{"formula": "Co2B", "sg": "I4/mcm", "xc": "DFT-PBE", "density of states within about 0.2 eV of the Fermi level [states/eV per atom]": 1.028, "spin polarisation near the Fermi level [%]": -49.09, "largest spin moment on one atom [μB]": 0.980, "experiment": "ordered moment 0.8 μB (tetragonal CuAl2-type, for Co)"}
{"formula": "HfSiC₂", "sg": "#156", "xc": "GLLB-SC", "electron effective mass [electron masses]": 0.83}